First-principles data

orthorhombic ordered Hf0.25Zr0.25Ti0.5Si [No. 47] was studied in PET-OMAD-S (machine-learned potential), where its formation energy equals -0.57 eV per atom. monoclinic SnCdMg2O4 [No. 6] (under 4 GPa pressure) was studied in DFT-LDA (remark: doubtful: the cells may differ in a second way, such as a distortion that only some of them made, so their differences needn't come from the stated change), where its mean electron effective mass equals 0.53 electron masses. tetragonal ordered ScTa0.5Nb0.5O4 [No. 82] ((001) in-plane biaxial strain of -3%) was studied in PBE0, where its theoretical smallest direct gap equals 6.298 eV. Within DFT (PBEsol), rhombohedral perovskite cesium tribromogermanate ((0001) in-plane biaxial strain of +2%) (remark: doubtful) is found to have a mean electronic relative permittivity of 4.028 and a long-wavelength refractive index (mean over directions) of 2.007. Within DFT (PBE), tetragonal ordered Hf0.75Zr0.25S2 [No. 121] (remark: doubtful: it includes the strain energy of another functional's geometry) is found to have a formation energy of -1.49 eV per atom. Within r2SCAN meta-GGA, orthorhombic BiIn2Ni6Sb [No. 25] is found to have a volume of 15.8 Å³ per atom. trigonal ordered Cd0.5Zn0.5S0.5Se0.5 [No. 156] ((0001) in-plane biaxial strain of -0.75%) was studied in PET-OMat-S (machine-learned potential), where its lowest optical phonon at the zone centre (negative if imaginary) equals 47.56 cm⁻¹. Within HSE06 hybrid DFT, a freestanding sheet of stannic sulfide (SnS2) is found to have a theoretical band gap of 2.40 eV. rhombohedral indium gallium zinc oxide (InGaZnO4) [No. 160] ((0001) in-plane biaxial strain of +0.75%) was studied in DFT (PBE), where its strain normal to the (0001) plane equals -0.709 %. Within DFT-LDA, a sheet of PbTiBr6 (+3.2% uniaxial strain along a shortest lattice vector) is found to have an ionization potential of 6.80 eV. Within DFT (PBE), monoclinic VWNb2O8 [No. 12] ((100) in-plane biaxial strain of -0.8%) (remark: not the ground state) is found to have a net magnetic moment of 0.17 μB per atom. In experiments on CsPbCl3 (Pm-3m), the volume is 35.22 Å³/atom (diffraction). cubic caesium lead chloride [No. 221] was studied in r2SCAN meta-GGA, where its volume equals 36.6 Å³ per atom. Within DFT (PBEsol), tetragonal AlGa2AsSb2 [No. 119] is found to have a theoretical band gap of 0.00 eV. In experiments on RhGe (Pnma), the volume is 15.01 Å³/atom (diffraction). Within DFT (PBEsol), orthorhombic rhodium monogermanide (RhGe) [No. 62] is found to have a volume of 14.8 Å³ per atom. Ge5C7 [Cm] (at 6 GPa) was studied in PET-OMat-S (machine-learned potential), where its volume equals 12.0 Å³ per atom. In experiments on NbC (Fm-3m), the bulk modulus is 281 GPa (powder, synchrotron X-ray diffraction in a diamond anvil cell to 38 GPa). NbC [F-43m] was studied in SevenNet-0 (machine-learned potential), where its bulk modulus equals 208 GPa. In experiments on unstrained CuInS2 (I-42d), the volume is 21.20 Å³/atom (diffraction). CuAu-type copper indium disulfide (uniaxially strained by -1% along [100]) was studied in r2SCAN meta-GGA, where its volume equals 21.1 Å³ per atom. In experiments on unstrained InAs (F-43m), the volume is 27.79 Å³/atom (diffraction). rock-salt indium monoarsenide [No. 225] (uniaxially strained by -0.8% along [110]) was studied in PET-MAD-S 1.6 (machine-learned potential), where its volume equals 22.9 Å³ per atom. defect chalcopyrite zinc aluminum selenide was studied in DFT (PBE), where its shear modulus (Hill average) equals 24.17 GPa, its Young's modulus (Hill average) equals 59.86 GPa, its elastic constant C11 equals 57.11 GPa, its elastic constant C12 equals 25.78 GPa and its elastic constant C13 equals 29.39 GPa. rhombohedral PdCo5 [No. 155] (uniaxial strain ∥ [1-100]: -3%, transverse dimensions constant) was studied in BLYP, where its density of states within about 0.2 eV of the Fermi level equals 0.867 states/eV per atom, its spin polarisation near the Fermi level equals -67.93 % and its largest spin moment on one atom equals 1.649 μB. Within PET-MAD-S 1.6 (machine-learned potential), MgZnSe2 [P3m1] (+0.8% biaxial strain in the (0001) plane) is found to have a volume of 24.8 Å³ per atom. Within r2SCAN meta-GGA, cubic ordered Ga0.5Al0.5Ni [No. 225] is found to have a lowest optical phonon at the zone centre (negative if imaginary) of 164.5 cm⁻¹. rhombohedral sodium hexafluorophosphate (NaPF6) [No. 148] was studied in DFT (PBEsol), where its mean electronic relative permittivity equals 1.781, its long-wavelength refractive index (mean over directions) equals 1.335 and its birefringence (extraordinary less ordinary index) equals 0.000. Within HSE06@PBE, KNbO3 [Amm2] (+2% uniaxial strain along [100], other dimensions held) is found to have a theoretical band gap of 3.96 eV. Pt2Co3Ni3 [P4mm] was studied in DFT (PBE), where its theoretical band gap equals 0.00 eV. When unstrained SrTiO3 (Pm-3m) is measured, the volume is 11.91 Å³/atom (diffraction). cubic SrTiO3 [Pm-3m] (+2% biaxial strain in the (001) plane) was studied in DFT (PBE), where its volume equals 12.6 Å³ per atom. orthorhombic Ni5Pt3CoFe3 [No. 25] ((001) in-plane biaxial strain of -2.25%) was studied in r2SCAN meta-GGA, where its density of states within about 0.4 eV of the Fermi level equals 0.561 states/eV per atom, its spin polarisation near the Fermi level equals -48.98 %, its largest spin moment on one atom equals 3.287 μB, its energy relative to the unstrained cell equals 11.61 meV/atom and its mean in-plane stress, positive in tension equals -6.897 GPa. Within DFT (PBEsol), orthorhombic lead aluminate (PbAl2O4) [No. 40] (remark: doubtful) is found to have a hole mass (harmonic mean over directions) of 1.691 m_e. Mg3ZnO4 [R-3m] was studied in LAK (remark: doubtful: it includes the strain energy of another functional's geometry), where its formation energy equals -2.67 eV per atom. Within HSE03, tetragonal LLTO (Ti2LiLaO6) is found to have a theoretical band gap of 3.20 eV. As measured, unstrained SnSe2 (P-3m1) has a = 3.81, c = 6.14 Å (single crystal). As measured, unstrained SnSe2 (trigonal, P-3m1) has a density of 6.01 g/cm³. Within PBE+D3(BJ), CdI2-type stannic selenide ((0001) in-plane biaxial strain of +1.2%) is found to have a lattice constant a of 3.881 Å, a lattice constant c of 5.913 Å, a density of 5.957 g/cm³, a mean distance to the nearest neighbour of 2.740 Å, a shortest distance from Sn to its first shell of neighbours of 2.740 Å and a longest distance from Sn to its first shell of neighbours of 2.740 Å. Within PBE+D3(BJ), rhombohedral PbSiAs2 [No. 160] is found to have a volume of 28.1 Å³ per atom.